Computed values

Within DFT (LDA), a sheet of SnPtSe₄ is found to have a VBM depth below vacuum of 5.67 eV. Al₂GaP₂As (010) (#44) (11.7 Å film) was studied in PBEsol+D3(BJ), where its VBM depth below vacuum equals 5.33 eV. Within PBE+D3(BJ), a sheet of beta-gallium(II) selenide (#194) (2 layers) is found to have a VBM depth below vacuum of 5.47 eV. In experiments on GaSe (phase not stated), the ionisation energy is 5.4 eV. Within PBE0@PBE, Mg₂PCl (112̄0) (#187) (11.2 Å film) is found to have a VBM depth below vacuum of 5.84 eV. Within PBEsol+D3, Ga₄AlPAs₄ (100) (#44) (6.0 Å film) is found to have a VBM depth below vacuum of 5.17 eV. Within SCAN, a sheet of WSSe (P-3m1) (2 layers) is found to have a VBM depth below vacuum of 5.88 eV. Within DFT-PBEsol, HgP₄ (010) (#14) (10.4 Å film) is found to have a VBM depth below vacuum of 4.95 eV. Within HSE06@PBE, the neutral v_Te defect (next to 3 Sb) in a sheet of Bi₂Sb₂Se₃Te₃ (20-atom cell) (remark: doubtful) is found to have a VBM depth below vacuum of 4.86 eV. CdZn₂Se₃ (101̄0) (#186) (7.1 Å film) was studied in DFT-r2SCAN, where its VBM depth below vacuum equals 5.83 eV. Within DFT-PBEsol, a (110) film of KCl (about 8 Å thick, with Na for the outermost K) is found to have a VBM depth below vacuum of 6.05 eV. A sheet of 2H-SnS2 (P-3m1) (3 layers) was studied in PBE+D3(BJ), where its VBM depth below vacuum equals 6.68 eV. In the lab, SnS2 (P-3m1) shows an ionisation energy of 6.54 eV. Within DFT-PBEsol, the (10-10) surface of Pb6S5Se (P-3m1) (10.9 Å film) is found to have a VBM depth below vacuum of 4.84 eV. Within HSE06@PBE, the (11-20) surface of Mg2AsI (R3m) (8.9 Å film) is found to have a VBM depth below vacuum of 5.55 eV. Within DFT-r2SCAN, a sheet of WMoSe2Te2 (Cm) (2 layers) is found to have a VBM depth below vacuum of 5.02 eV. Within revPBE+D3, GaAlN₂ (010) (#8) (7.9 Å film) is found to have a VBM depth below vacuum of 5.53 eV. Within DFT-PBE, the (001) surface of tetragonal BaO2 (I4/mmm) (13.8 Å film) is found to have a VBM depth below vacuum of 4.38 eV. Within HSE06+D3(BJ), Cd₂SeTe (112̄0) (#156) (6.6 Å film) is found to have a VBM depth below vacuum of 6.08 eV. Within DFT-PBE, a sheet of 3R-tungsten disulphide (1 layer) is found to have a VBM depth below vacuum of 5.69 eV. As measured, WS2 (R3m) has an ionisation energy of 5.74 eV (film, 1 layer). Within DFT-PBEsol, a sheet of SnPtSeS3 is found to have a VBM depth below vacuum of 5.71 eV. The (11-20) surface of Pb2SeTe (R-3m) (8.9 Å film) was studied in DFT-PBEsol, where its VBM depth below vacuum equals 4.75 eV. Within DFT-PBE, Ge₂STe (112̄0) (#160) (8.0 Å film) is found to have a VBM depth below vacuum of 4.79 eV. Within DFT-r2SCAN, a sheet of germanium diiodide is found to have a VBM depth below vacuum of 5.93 eV. Within DFT-PBEsol, a (0001) film of aluminium oxide (about 11 Å thick) is found to have a VBM depth below vacuum of 6.64 eV. A (10-11) film of CaZn₂Sb₂ (about 14 Å thick) was studied in DFT-PBE, where its VBM depth below vacuum equals 3.95 eV. A sheet of Hf₂ZrS₆ (#148) (2 layers) was studied in LAK, where its VBM depth below vacuum equals 6.82 eV. Within HSE03, KC (100) (#71) (4.7 Å film) is found to have a VBM depth below vacuum of 4.32 eV. Within HSE06@PBE, Mg₂Be₄P₃N (010) (#8) (5.3 Å film) is found to have a VBM depth below vacuum of 5.33 eV. Within PBE0@PBE, SrCaSTe (112̄0) (#160) (4.4 Å film) is found to have a VBM depth below vacuum of 5.68 eV. GeSiO₄ (010) (#65) (9.2 Å film) was studied in r²SCAN+D3(BJ), where its VBM depth below vacuum equals 7.86 eV. Cd₅SSe₂Te₂ (112̄0) (#160) (4.5 Å film) was studied in PW91, where its VBM depth below vacuum equals 5.74 eV. SnGe₂C₃ (010) (#44) (15.0 Å film, hydrogen-capped) was studied in HSE06@PBE, where its VBM depth below vacuum equals 4.75 eV. Sc₄AlN₅ (010) (#71) (8.9 Å film) was studied in HSE03, where its VBM depth below vacuum equals 4.08 eV.